Computed values

r2SCAN meta-GGA run on Co4SrBa3O12 (Pm, monoclinic), FM finished: net magnetic moment μ = 0.20 μB/atom
PBE+D3(BJ) run on NbFeTe3 (P21/m, monoclinic), FM finished: net magnetic moment μ = 0.36 μB/atom
HSE06 hybrid DFT run on VWO4 (Cmmm, orthorhombic), ferromagnetic (001) planes stacked antiferromagnetically finished: net magnetic moment μ = 0.00 μB/atom
GGA-PBEsol run on Co4MoAl (F-43m, cubic) finished: net magnetic moment μ = 0.14 μB/atom
HSE06 hybrid DFT run on TiBr3, atomically thin sheet finished: net magnetic moment μ = 0.25 μB/atom
PBE+D2 run on FeCoNi (P3m1) finished: net magnetic moment μ = 1.58 μB/atom [measured: Fe0.333Co0.333Ni0.333 (alloy, Fm-3m): saturation moment per atom 1.702 μB (5 K, SQUID magnetometry)]
GGA-PBEsol run on Sn2HfRuO6 (P4/mmm) finished: net magnetic moment μ = 0.11 μB/atom
HSEsol run on VSSe, atomically thin sheet, in the MoSSe lattice finished: net magnetic moment μ = 0.33 μB/atom
BLYP run on VGaAg2Te4 (I-4, tetragonal), [001] axis strained by +3%, remaining dimensions unchanged finished: net magnetic moment μ = 0.25 μB/atom
DFT-LDA run on CuCo5 (P-62m, hexagonal), [1-100] axis strained by +3.6%, remaining dimensions unchanged finished: net magnetic moment μ = 1.30 μB/atom
PBE+U run on Fe4LuSrO7 (Cc, monoclinic) finished: net magnetic moment μ = 0.08 μB/atom
DFT-LDA run on SnMn3N (R-3m, rhombohedral) finished: net magnetic moment μ = 0.00 μB/atom [measured: SnMn3N (perovskite, Pm-3m): saturation moment per atom 0.396 μB (ferromagnetic, per Mn atom)]
GGA-PBEsol run on RuTiV2O8 (Cm) finished: net magnetic moment μ = 0.02 μB/atom
DFT-LDA run on V4FeCuO12 (P-1, triclinic), +1% axial strain in the [100] direction finished: net magnetic moment μ = 0.28 μB/atom
GGA-PBE run on CsCl-type FeCo finished: net magnetic moment μ = 2.25 μB/atom [measured: saturation moment per atom 2.5 μB (ordered CsCl type, 298 K, atomically ordered, approximate value)]
GGA-PBE run on LuFeB4 (Pbam) finished: net magnetic moment μ = 0.00 μB/atom